crystal, space group, system, functional, remark, result, experimental value
Na3N, No. 221, -, PBEsol, -, electronic density of states near the Fermi level (within about 0.2 eV) 0.700 states/eV per atom; average vF 1.274 10⁵ m/s, -
CoNiGeSi, Pmc21, -, SevenNet-0 (machine-learned potential), -, enthalpy of formation -0.41 eV/atom, -
PtNi2Si2, No. 127, -, MACE-MPA-0 (machine-learned potential), -, enthalpy of formation -0.49 eV/atom, -
Sc2RuIn, No. 123, pressurized to 1.5 GPa, r2SCAN, -, unit-cell edge length a 3.287 Å; cell parameter along the c axis 7.058 Å; mass per unit volume 6.659 g/cm³; avg. NN distance rNN 2.846 Å; shortest Ru nearest-neighbour distance 2.766 Å; first-shell Ru bond distance (max.) 2.766 Å, "Sc2RuIn (P4/mmm) at ambient pressure: a = 3.303, c = 7.052 Å (293 K, diffraction)"
RhNiAg4, Pmmm, on the lattice of RhPdAg4, BLYP, doubtful, spin polarization around the Fermi energy -21.79 %, -
PdNi2Ga, No. 123, at the lattice parameters of PdNi2Al, PBEsol, -, magnetic moment 0.18 μ_B/atom, -
HgGaI, No. 156, -, HSE06, -, computed minimum direct band gap 1.906 eV, -
In2SiO, R-3m, -, HSE06, -, enthalpy of formation -0.25 eV/atom, -